DFT results

Task: estimate the HSE06+D3 result for hexagonal ZnOHCl in No. 186.
Answer: frequency of the highest optical mode at Γ calculated with the HSE06 hybrid functional, neglecting LO–TO splitting 3769 cm-1, HSE06 intensity of the strongest IR band as a share of the total IR intensity 34 %, maximum IR mode intensity calculated with HSE06 551 km/mol per formula unit and total IR intensity per unit volume (HSE06) 33.31 km/mol per Å³

When GaCuS2 (I-42d) is measured, the highest zone-centre phonon is 372 cm⁻¹ (chalcopyrite, Raman spectroscopy).
Task: estimate the HSE result for chalcopyrite GaCuS2.
Answer: frequency of the highest optical mode at Γ calculated with the HSE06 hybrid functional, neglecting LO–TO splitting 364 cm-1, HSE06 Raman efficiency of the most intense line between 150 and 450 cm⁻¹ 2008.7 10⁻⁹ per cm and steradian, total Raman dS/dΩ (HSE06, non-LO modes, 150–450 cm⁻¹) 3077.6 10⁻⁹ per cm and steradian, Raman area ratio A_peak/A_total (strongest peak within 150–450 cm⁻¹ over full spectrum, HSE06) 64 % and HSE06 frequency of the most intense Raman mode in the 150–450 cm⁻¹ range 309 cm-1

Q: What does HSE give for RbAg2AsS4 in I-42m?
A: The frequency of the highest optical mode at Γ calculated with the HSE06 hybrid functional, neglecting LO–TO splitting is 414 cm-1, the HSE06 Raman efficiency of the most intense line between 150 and 450 cm⁻¹ is 2134.1 10⁻⁹ per cm and steradian, the total Raman dS/dΩ (HSE06, non-LO modes, 150–450 cm⁻¹) is 4318.9 10⁻⁹ per cm and steradian, the Raman area ratio A_peak/A_total (strongest peak within 150–450 cm⁻¹ over full spectrum, HSE06) is 46 % and the HSE06 frequency of the most intense Raman mode in the 150–450 cm⁻¹ range is 385 cm-1.

Q: What does HSE give for tetragonal silver beryllium tin telluride Ag2BeSnTe4 in No. 82?
A: The frequency of the highest optical mode at Γ calculated with the HSE06 hybrid functional, neglecting LO–TO splitting is 432 cm-1, the maximum IR mode intensity calculated with HSE06 is 668 km/mol per formula unit, the total IR intensity per unit volume (HSE06) is 5.68 km/mol per Å³, the HSE06 intensity of the strongest IR band as a share of the total IR intensity is 49 % and the strongest IR-active phonon frequency from the HSE06 hybrid functional is 432 cm-1.

Experimentally, TiMnO3 (R-3) has a highest zone-centre phonon of 684 cm⁻¹ (ilmenite, ceramic, 300 K, Raman spectroscopy).
Q: What does HSE give for TiMnO3-I?
A: The frequency of the highest optical mode at Γ calculated with the HSE06 hybrid functional, neglecting LO–TO splitting is 699 cm-1, the HSE06 differential Raman cross section per unit volume of the most intense peak above 50 cm⁻¹ is 1302.9 10⁻⁹ per cm and steradian, the total Raman dS/dΩ (HSE06, non-LO modes with ω > 50 cm⁻¹) is 2588.4 10⁻⁹ per cm and steradian, the area of the most intense Raman band as a percentage of the total spectral area (HSE06) is 50 % and the HSE06 Raman shift of the most intense line is 699 cm-1.

Q: What does HSE give for orthorhombic gallium aluminum nitride Ga2AlN3 in No. 44?
A: The frequency of the highest optical mode at Γ calculated with the HSE06 hybrid functional, neglecting LO–TO splitting is 718 cm-1, the HSE06 Raman efficiency of the most intense line between 150 and 450 cm⁻¹ is 3.7 10⁻⁹ per cm and steradian, the total Raman dS/dΩ (HSE06, non-LO modes, 150–450 cm⁻¹) is 9.3 10⁻⁹ per cm and steradian, the Raman area ratio A_peak/A_total (strongest peak within 150–450 cm⁻¹ over full spectrum, HSE06) is 4 % and the HSE06 frequency of the most intense Raman mode in the 150–450 cm⁻¹ range is 256 cm-1.

Q: What does HSE give for monoclinic magnesium zirconium oxide Mg2ZrO4 in No. 12?
A: The frequency of the highest optical mode at Γ calculated with the HSE06 hybrid functional, neglecting LO–TO splitting is 728 cm-1, the HSE06 differential Raman cross section per unit volume of the most intense peak above 50 cm⁻¹ is 25.5 10⁻⁹ per cm and steradian, the total Raman dS/dΩ (HSE06, non-LO modes with ω > 50 cm⁻¹) is 82.0 10⁻⁹ per cm and steradian, the area of the most intense Raman band as a percentage of the total spectral area (HSE06) is 31 % and the HSE06 Raman shift of the most intense line is 407 cm-1.

Q: What does HSE give for Ca2V3O8 in C2/m?
A: The frequency of the highest optical mode at Γ calculated with the HSE06 hybrid functional, neglecting LO–TO splitting is 743 cm-1, the maximum IR mode intensity calculated with HSE06 is 2569 km/mol per formula unit, the total IR intensity per unit volume (HSE06) is 96.36 km/mol per Å³ and the HSE06 intensity of the strongest IR band as a share of the total IR intensity is 17 %.

Experimentally, Ca3WO6 (P21/c) has a highest zone-centre phonon of 810 cm⁻¹ (polycrystal, Raman).
Q: What does HSE give for rhombohedral calcium tungsten oxide Ca3WO6 in No. 148?
A: The frequency of the highest optical mode at Γ calculated with the HSE06 hybrid functional, neglecting LO–TO splitting is 828 cm-1, the maximum IR mode intensity calculated with HSE06 is 2883 km/mol per formula unit, the total IR intensity per unit volume (HSE06) is 70.29 km/mol per Å³, the HSE06 intensity of the strongest IR band as a share of the total IR intensity is 30 % and the strongest IR-active phonon frequency from the HSE06 hybrid functional is 357 cm-1.

Q: What does HSE give for tetragonal calcium copper fluoride CaCuF4 in No. 140?
A: The frequency of the highest optical mode at Γ calculated with the HSE06 hybrid functional, neglecting LO–TO splitting is 504 cm-1, the maximum IR mode intensity calculated with HSE06 is 279 km/mol per formula unit, the total IR intensity per unit volume (HSE06) is 18.59 km/mol per Å³ and the HSE06 intensity of the strongest IR band as a share of the total IR intensity is 20 %.

Q: What does HSE give for orthorhombic lutetium magnesium chromium sulfide LuMgCrS4 in No. 74?
A: The frequency of the highest optical mode at Γ calculated with the HSE06 hybrid functional, neglecting LO–TO splitting is 378 cm-1, the maximum IR mode intensity calculated with HSE06 is 547 km/mol per formula unit, the total IR intensity per unit volume (HSE06) is 18.61 km/mol per Å³, the HSE06 intensity of the strongest IR band as a share of the total IR intensity is 20 % and the strongest IR-active phonon frequency from the HSE06 hybrid functional is 222 cm-1.

Task: estimate the HSE result for trigonal bismuth nickel oxide Bi2NiO6 in No. 162.
Answer: frequency of the highest optical mode at Γ calculated with the HSE06 hybrid functional, neglecting LO–TO splitting 591 cm-1

Task: estimate the HSE result for SrLaMgNbO6 in Pc.
Answer: frequency of the highest optical mode at Γ calculated with the HSE06 hybrid functional, neglecting LO–TO splitting 776 cm-1, maximum IR mode intensity calculated with HSE06 1216 km/mol per formula unit, total IR intensity per unit volume (HSE06) 81.90 km/mol per Å³, HSE06 intensity of the strongest IR band as a share of the total IR intensity 12 % and strongest IR-active phonon frequency from the HSE06 hybrid functional 323 cm-1

Task: estimate the HSE06+D3 result for rhombohedral Ca2P2Se6 in No. 148.
Answer: frequency of the highest optical mode at Γ calculated with the HSE06 hybrid functional, neglecting LO–TO splitting 519 cm-1, HSE06 intensity of the strongest IR band as a share of the total IR intensity 45 %, maximum IR mode intensity calculated with HSE06 402 km/mol per formula unit and total IR intensity per unit volume (HSE06) 7.08 km/mol per Å³